1. As2O2Cl6 [P21/c]: r²SCAN+rVV10 3p-projected electron count per Cl site in the occupied bands 5.2, barycentre of the filled part of the Cl 3p band referenced to the valence band edge E$_{v}$ -1.48 eV
2. orthorhombic In$_{3}$Ni$_{2}$Y [Cmcm, orthorhombic]: DFT (r2SCAN) bare Drude plasma energy 3.77 eV, lowest of the three principal unscreened plasma energies 3.38 eV, lowest-energy plasmon 12.80 eV, negative of the ratio of the real to the imaginary part of the permittivity at 633 nm 0.09, α$_{s}$ (opaque sample) 41 %, visible light transmittance of a 10 nm film 24 %
3. tetragonal AsCaPRu$_{2}$ [I4mm, tetragonal]: DFT (r2SCAN) R(450 nm) 43 %, R(550 nm) 47 %, R(633 nm) 45 %, R(650 nm) 44 %
4. LaY2AcSe4 [P2/m]: r²SCAN+rVV10 optical dielectric constant (real part, 633 nm) -4.0, imaginary part of the relative permittivity at 633 nm 2.8
5. tetragonal AsSiV [P4/nmm, tetragonal]: DFT (r2SCAN) compression modulus 158 GPa
6. rhombohedral La$_{3}$O$_{6}$Sc [R$\bar{3}$, rhombohedral]: DFT (r2SCAN) modulus of rigidity (G) 45.1 GPa, Young's modulus 121 GPa, Poisson ratio 0.34, ρ$_{calc}$ 5.61 g/cm3, bulk modulus 128 GPa, elastic anisotropy index Aᵁ 0.44
7. monoclinic HoKS$_{4}$Si [P2$_{1}$, monoclinic]: DFT (r2SCAN) Bader volume averaged over K sites 22.2 Å3, Bader volume averaged over Ho sites 15.4 Å3, Bader volume averaged over Si sites 5.3 Å3, Bader volume averaged over S sites 32.3 Å3
8. Pd8GaSb2 [C2/m]: DFT (r2SCAN) minimum palladium–gallium bond distance d$_{min}$ 2.57 Å, minimum palladium–antimony bond distance d$_{min}$ 2.62 Å
9. Sc2Ni12Si7 [P-3]: DFT (r2SCAN) minimum nickel–silicon bond distance d$_{min}$ 2.26 Å, minimum scandium–silicon bond distance d$_{min}$ 2.80 Å
10. ErNi4As2 [P42/mnm]: DFT (r2SCAN) spectral width of the hyperbolic regime 0.00 eV, average imaginary part of the interband relative permittivity (800–2500 nm) 41
11. tetragonal NiSnZn [P4/nmm, tetragonal]: DFT (r2SCAN) R(450 nm) 47 %, R(550 nm) 49 %, R(633 nm) 49 %, R(650 nm) 48 %
12. monoclinic CuFeLa$_{2}$O$_{6}$ [P2$_{1}$/c, monoclinic]: r²SCAN+U V$_{zz}$(La) -10.1 ×10²¹ V/m², η$_{Q}$(La) 0.21, absolute value of the nuclear quadrupole coupling constant of lanthanum 50.3 MHz, highest pure quadrupole resonance frequency of lanthanum 10.7 MHz, V$_{zz}$(Cu) 0.41 ×10²¹ V/m², η$_{Q}$(Cu) 0.40
13. tetragonal Cu$_{4}$Pd [P4$_{2}$/m, tetragonal]: DFT (r2SCAN) plasma frequency 6.28 eV, Fermi-surface rms average of v$_{F}$ 7.84 ×10⁵ m/s, ρλ 10.2 ×10⁻¹⁶ Ω m², minimum plasma energy ħω_p 6.03 eV, largest intraband plasma frequency 6.74 eV, best-axis ρλ 9.02 ×10⁻¹⁶ Ω m²
14. monoclinic FePdPt [C2/c, monoclinic]: DFT (r2SCAN) computed energy band gap 0.00 eV
15. A15 AlMo$_{3}$: DFT (r2SCAN) bare Drude plasma energy 4.22 eV, lowest-energy plasmon 22.15 eV, α$_{s}$ (opaque sample) 38 %, visible light transmittance of a 10 nm film 14 %, average imaginary part of the interband relative permittivity (800–2500 nm) 55
16. trigonal boron monosulfide [P$\bar{3}$m1, trigonal]: hybrid DFT (HSE06) computed energy band gap 3.03 eV [experiment: BS (rhombohedral layered r-BS, R-3m): band gap = 3.1 eV (powder, 300 K, UV-visible absorption spectroscopy)]